{"formula": "RhSnTe", "sg": "No. 14", "case": "+1.5% equibiaxial strain in (010)", "xc": "PBEsol", "volume [Å³ per atom]": 22.5}
{"formula": "Au2CdSiSe4", "sg": "No. 121", "xc": "PBEsol", "volume [Å³ per atom]": 24.8}
{"formula": "FeRu3", "sg": "I4/mmm", "xc": "r2SCAN+rVV10", "remark": "not the ground state", "volume [Å³ per atom]": 13.1}
{"formula": "PbTiS3", "sg": "Pm-3m", "xc": "LDA", "volume [Å³ per atom]": 20.3}
{"formula": "SnZrO3", "sg": "No. 99", "xc": "rSCAN", "volume [Å³ per atom]": 14.4}
{"formula": "GaPbBi2", "sg": "No. 225", "xc": "SevenNet-l3i5 (machine-learned potential)", "volume [Å³ per atom]": 29.2}
{"formula": "Ti3Ni4", "sg": "No. 148", "case": "at 9 GPa", "xc": "r2SCAN", "volume [Å³ per atom]": 12.3, "experiment": "Ti3Ni4 (R-3) at ambient pressure: volume 13.03 Å³/atom (293 K, diffraction)"}
{"formula": "Ag2Al", "sg": "C2/c", "xc": "PBEsol", "volume [Å³ per atom]": 16.1}
{"formula": "Na2BeGeP2", "sg": "No. 156", "xc": "PBEsol", "volume [Å³ per atom]": 19.4}
{"formula": "Eu2Rh2Al8SiGe3", "sg": "I4mm", "xc": "MACE-MPA-0 (machine-learned potential)", "volume [Å³ per atom]": 18.6}
{"formula": "IrPt6Ag3", "sg": "No. 156", "xc": "MACE-MPA-0 (machine-learned potential)", "volume [Å³ per atom]": 16.1}
{"formula": "BaCa2Sn", "sg": "Cmcm", "xc": "HISS", "volume [Å³ per atom]": 40.8}
{"formula": "PbCd2ZnSe4", "sg": "No. 1", "xc": "PET-OMat-S (machine-learned potential)", "volume [Å³ per atom]": 27.9}
{"formula": "SnO", "sg": "Pmn21", "xc": "HSE06+D3(BJ)", "volume [Å³ per atom]": 18.1, "experiment": "SnO (P4/nmm): volume 18.13 Å³/atom (296 K, diffraction)"}
{"formula": "tetragonal dichromium boride", "xc": "HSE06", "volume [Å³ per atom]": 9.0, "experiment": "volume 9.67 Å³/atom (diffraction)"}
{"formula": "Ba3W2O9", "sg": "No. 166", "case": "at 3 GPa", "xc": "HSE06", "volume [Å³ per atom]": 13.8, "experiment": "Ba3W2O9 (R-3c) at ambient pressure: volume 14.77 Å³/atom (diffraction)"}
{"formula": "Hf4Pd7Ge6", "sg": "No. 229", "case": "at 2.5 GPa", "xc": "PBEsol", "volume [Å³ per atom]": 15.9}
{"formula": "RuMo3", "sg": "P21/m", "case": "at 6 GPa", "xc": "PBEsol", "volume [Å³ per atom]": 14.7}
{"formula": "Sc2W2BC2", "sg": "P1", "case": "+1.6% biaxial strain in the (001) plane", "xc": "SevenNet-l3i5 (machine-learned potential)", "volume [Å³ per atom]": 13.8}
{"formula": "COTe", "sg": "No. 160", "case": "+1% [11-20] uniaxial strain", "xc": "optB88-vdW", "volume [Å³ per atom]": 27.0}
{"formula": "B2 MnPd", "sg": "Pm-3m", "case": "-2% biaxial strain in the (111) plane", "xc": "HSE06", "remark": "not the ground state", "volume [Å³ per atom]": 15.2, "experiment": "unstrained MnPd (Pm-3m): volume 15.63 Å³/atom (diffraction)"}
{"formula": "SrCuF4", "sg": "No. 63", "xc": "PBEsol", "volume [Å³ per atom]": 13.5, "experiment": "SrCuF4 (I4/mcm): volume 14.16 Å³/atom (diffraction)"}
{"formula": "NaSr2Fe2N3", "sg": "No. 15", "xc": "r2SCAN", "volume [Å³ per atom]": 16.3}
{"formula": "BaMg6Ag4", "sg": "No. 187", "xc": "vdW-DF-cx", "volume [Å³ per atom]": 22.3}
{"formula": "BaPdS2", "sg": "No. 63", "case": "-2% equibiaxial strain in (001)", "xc": "HSE06", "volume [Å³ per atom]": 25.1}
{"formula": "ordered Cd0.6Hg0.4S0.6Te0.4", "sg": "No. 119", "xc": "r2SCAN", "volume [Å³ per atom]": 29.3}
{"formula": "Mn5Fe", "sg": "Cm", "xc": "PBEsol", "volume [Å³ per atom]": 10.2}
{"formula": "Sn2GeC", "sg": "No. 187", "xc": "PBEsol", "volume [Å³ per atom]": 22.8}
{"formula": "RbBeSb", "sg": "P63/mmc", "xc": "r2SCAN", "volume [Å³ per atom]": 30.0}
{"formula": "Fe2Mn3Pt", "sg": "No. 164", "xc": "PBEsol", "volume [Å³ per atom]": 12.1}
{"formula": "Mg2BeCd2HgS6", "sg": "No. 6", "xc": "r2SCAN", "volume [Å³ per atom]": 22.5}
{"formula": "Ac2SiCl2", "sg": "No. 164", "xc": "rev-vdW-DF2", "volume [Å³ per atom]": 31.1}